Calculated properties

hexagonal graphite (C), atomically thin sheet, 2 ML by optB88-vdW (remark: doubtful) → work function φ 4.41 eV; vs experiment: C (P63/mmc): work function = 4.8 eV (film, 7 layers, Kelvin probe force microscopy in ultra-high vacuum)
marcasite FeTe2, (001) surface plane, 11.5 Å thick film by r²SCAN (remark: doubtful) → work function φ 4.89 eV